{"formula": "cubic perovskite BaFeO3", "xc": "PBEsol", "net moment [μB/atom]": 0.70, "measured": "saturation moment per atom 0.7 μB (cubic perovskite, powder, in a saturating field, magnetisation)"}
{"formula": "MnN2S2", "sg": "P-3m1", "xc": "PBEsol", "net moment [μB/atom]": 0.59}